DFT results

tetragonal CoCrZrO5 (P4/nmm, No. 129) was studied in r2SCAN+U, where its largest site-resolved magnetic moment equals 2.71 Bohr magnetons, its magnetic polarization J equals 0.00 T and its energy by which FM order is favored over the best competing order equals -257 meV per magnetic atom.
Experimentally, BiNbO4 (P-1) has a volume of 13.55 Å³/atom (diffraction). Within DFT-r2SCAN, BiNbO4 (Cmc21) is found to have an atomic volume of 14.4 A^3/atom.